Simulation summary

Compound & Space group & System & Method & Result & lab value \\
\hline
AlCo$_{2}$LaO$_{5}$ & P1, #1 & - & r²SCAN+U & calculated least direct gap 2.34 eV & - \\
W2PoO8 & Fd-3m & - & HSE06 & calculated least direct gap 5.07 eV; calculated band gap with spin-orbit coupling 3.89 eV & - \\
Al$_{2}$O$_{5}$Zr & C2/c, #15 & - & HSE06 & calculated least direct gap 5.02 eV; calculated band gap with spin-orbit coupling 4.68 eV & - \\
Cd$_{2}$NiO$_{3}$ & P$\bar{3}$m1, #164 & - & r²SCAN+U & calculated least direct gap 0.66 eV & - \\
In$_{2}$NiTe$_{4}$ & R$\bar{3}$m, #166 & - & HSE06 & calculated least direct gap 1.26 eV & - \\
Ge$_{2}$N$_{4}$W & P6$_{3}$/mmc, #194 & without spin polarization & r²SCAN & calculated least direct gap 1.96 eV & - \\
Al$_{4}$Na$_{4}$Si$_{19}$ & R3c, #161 & without spin polarization & LAK & calculated least direct gap 0.83 eV & - \\
antiperovskite Mg$_{3}$NSb & - & - & HSE06 & calculated least direct gap 1.56 eV & Mg3NSb (Pm-3m): smallest direct gap = 1.3 eV (film, 295 K, optical absorption onset) \\
NiCO$_{3}$·5H$_{2}$O & P$\bar{1}$, #2 & - & HSE06 & calculated least direct gap 5.44 eV & - \\
CdFe$_{2}$Te$_{4}$ & I$\bar{4}$, #82 & - & HSE06 & calculated least direct gap 1.51 eV; calculated band gap with spin-orbit coupling 1.26 eV; density 5.37 g/cm³; energy above competing phases 161 meV/atom & - \\
BiCoO$_{6}$SbSr & P2$_{1}$, #4 & - & r²SCAN+U & calculated least direct gap 3.40 eV & - \\
Ag2CuPO4 & P21/c & - & r²SCAN+rVV10 & calculated least direct gap 0.65 eV & - \\